* WRh2Al (space group P4/mmm, #123), (100)-plane biaxial strain: +2%, cell clamped out of plane: r2SCAN D(E) averaged from about 0.2 eV below to about 0.2 eV above E_F 0.308 states/eV per atom, average Fermi velocity 6.140 10⁵ m/s, energy difference ΔE with respect to the unstrained lattice 20.60 meV/atom, average of the two in-plane principal stresses (tension taken as positive) 11.26 GPa
* CsCl-type CsBr, -1.6% (110) biaxial strain: vdW-DF2 energy difference ΔE with respect to the unstrained lattice 2.142 meV/atom, average of the two in-plane principal stresses (tension taken as positive) -0.526 GPa
* K2ScTlF6 (space group R3, #146): PBEsol E_f -3.1 eV/atom
* ordered Al0.5Ga0.5N (space group P3m1, #156), P3m1 configuration, 38% heteroatomic pairs: LDA (remark: doubtful: it includes the strain energy of another functional's geometry) E_f -1.5 eV/atom
* SnVPt2Se8 (space group P2/m, #10): rVV10 computed bandgap 0.0 eV
* O (space group C2/m, #12): r2SCAN+D3(BJ) cell length a 8.231 Å, cell parameter along the b axis 5.922 Å, c-axis lattice parameter 4.104 Å, theoretical density 2.341 g/cm3, lattice angle β of the conventional cell 114.8 °; vs experiment: O2 (solid, Pm-3n): density 1.359 g/cm³ (solid at melting point)
* Fe2Pd9Bi (space group I4/mmm, #139), I4/mmm configuration, 67% heteroatomic pairs: PBEsol (remark: not the ground state) total-energy difference E − E(ordered P4/mmm) 16.53 meV/atom, Poisson's ratio (Hill) 0.352, speed of sound (longitudinal, polycrystalline) 4.704 km s⁻¹, v_t (polycrystal) 2.249 km s⁻¹, Debye temperature from elastic wave velocities 305.6 K
* θ-TaN, -1.2% (10-10) biaxial strain: HSE06 volume 10 A^3/atom; vs experiment: unstrained TaN (P-6m2): volume 10.78 Å³/atom (diffraction)